- scandium aluminate (ScAlO3) (space group R-3): DFT (PBEsol) stiffness matrix element C33 326.5 GPa, stiffness matrix element C44 106.9 GPa, Voigt-Reuss-Hill Poisson ratio ν_VRH 0.293, longitudinal sound speed in the polycrystalline material 9.288 km s⁻¹, aggregate shear-wave velocity VS 5.022 km s⁻¹, Debye temperature from elastic constants 773.8 K [experimental value: ScAlO3 (Pnma): transverse speed of sound = 4.86 km/s (polycrystal, bulk density 4.15 g/cm3); ScAlO3 (perovskite, Pnma): longitudinal speed of sound = 10.08 km/s (isotropic aggregate)]
- Cu2MgY (space group P63/mmc): r2SCAN meta-GGA ρ 5.390 g cm⁻³, ⟨dNN⟩ 2.735 Å, a 4.520 Å, c-axis length 8.370 Å, Y-site bond length averaged over the 14 nearest neighbours 3.097 Å
- AgInSb2 (space group Pmm2): DFT (PBEsol) DOS near EF (about ±0.2 eV) 0.495 states/eV per atom, ⟨vF⟩ 8.054 10⁵ m/s
- chalcopyrite ZnSnAs2 (space group I-42d): revTPSS (remark: doubtful: it includes the strain energy of another functional's geometry) enthalpy of formation -0.14 eV per atom [experimental value: formation enthalpy = -58.6 kJ/mol]
- Bi2Ga7P3Sb2 (space group R3m): DFT (PBEsol) stiffness matrix element C44 25.99 GPa, Voigt-Reuss-Hill Poisson ratio ν_VRH 0.288, longitudinal sound speed in the polycrystalline material 4.037 km s⁻¹, aggregate shear-wave velocity VS 2.202 km s⁻¹, Debye temperature from elastic constants 248.1 K
- Pt3Rh (space group Pm-3m), at 6 GPa: PET-OMAD-S (machine-learned potential) minimum optical phonon frequency ω_min at the Γ point (imaginary modes negative) 141.2 1/cm
- Cd4SeTe4Zn (space group I-4m2), -2.25% biaxial strain in the (001) plane: r2SCAN meta-GGA average volume per atom 32.0 Å3/atom
- AgCsO2 (space group C2/c): r2SCAN meta-GGA average volume per atom 24.6 Å3/atom
- Cd3Mg3Se5Te (space group P3m1), -2.4% uniaxial strain along [0001]: DD-RSH-CAM theoretical energy gap 2.00 eV
- Cu3In2Ni (space group P-3m1), +2.4% biaxial strain in the (10-10) plane, other dimensions held: r2SCAN meta-GGA DOS near EF (about ±0.2 eV) 0.302 states/eV per atom, strain-induced change in total energy 13.56 meV per atom, half-trace of the in-plane stress tensor (compression negative) 5.981 GPa
- OTi6 (space group P-31m), -2% biaxial strain in the (11-20) plane: r2SCAN meta-GGA a 5.050 Å, c-axis length 4.631 Å, ρ 4.835 g cm⁻³, ⟨dNN⟩ 2.071 Å, smallest first-neighbour distance of titanium 2.060 Å, longest Ti–X distance (X = first-shell neighbor) 2.098 Å [experimental value: unstrained OTi6 (P-31m): a = 5.13, c = 4.74 Å (diffraction)]
- molybdenum diphosphide (MoP2) (space group C2/m): DFT (PBEsol) longitudinal sound speed in the polycrystalline material 7.719 km s⁻¹, aggregate shear-wave velocity VS 4.549 km s⁻¹, Debye temperature from elastic constants 618.4 K